Simulation summary

We ran PBEsol on orthorhombic platinum monosilicide [Pnma] (-1% uniaxial strain along [010]) and found that its computed band-gap energy is 0.00 eV. Experiment gives unstrained PtSi (B31, Pnma) a band gap of 0 eV (a metal, no gap).
When orthorhombic SnGePb [Imm2] is calculated with PET-OMat-S (machine-learned potential) (remark: without LO-TO splitting), the highest optical phonon frequency at Γ is 196 cm^-1.
We ran PBEsol on cubic tripotassium bismuthide and found that its atomic volume is 39.1 Å³/atom. When K3Bi (P63/mmc) is measured, the volume is 45.17 Å³/atom (diffraction).
We ran PBE+D3(BJ) on rhombohedral InGaS2 [R3m] and found that its computed direct gap E_g,dir is 0.946 eV.
We ran PET-OMAD-S (machine-learned potential) on Zr3Si5C4Ge4 [Pm] and found that its lowest zone-centre optic mode frequency (negative when imaginary) is 46.24 cm^-1.
We ran PBEsol on rhombohedral Pb2Si3C3Sn2 [R3m] and found that its density of states within about 0.2 eV of the Fermi energy is 0.223 states/eV per atom.
We ran PBE+D3(BJ) on 1T-hafnium(IV) sulfide (-0.8% biaxial strain in the (0001) plane) and found that its strain perpendicular to the (0001) plane is 0.297 %.
When rhombohedral SnGeSb4Te8 [R-3m] (at 4.5 GPa) is calculated with rev-vdW-DF2, the lattice parameter a is 4.211 Å, the unit cell dimension c is 79.61 Å, the mass per unit volume is 6.923 g/cm3, the average nearest-neighbour interatomic distance is 2.986 Å, the distance from germanium to the closest atom in its first coordination shell is 2.927 Å and the first-shell Ge bond distance (max.) is 2.927 Å.
When CsCl-type TiCo (-2.25% uniaxial strain along [111], other dimensions held) is calculated with PBE (remark: doubtful), the strain energy per atom is -7.987 meV atom⁻¹ and the σ (uniaxial, tension positive) is -8.315 GPa.
When trigonal cesium hexafluorotitanate(IV) [P-3m1] (-1.2% uniaxial strain along [1-100]) is calculated with LDA, the atomic volume is 16.7 Å³/atom. When unstrained Cs2TiF6 (P-3m1) is measured, the volume is 18.59 Å³/atom (295 K, diffraction).
We ran PBEsol on tetragonal LuYAl2O6 [P4/mmm] (remark: without LO-TO splitting) and found that its highest optical phonon frequency at Γ is 839 cm^-1.
When orthorhombic Pd2InBi [Pmn21] is calculated with PET-OMAD-S (machine-learned potential), the bulk modulus B_0 is 105 GPa.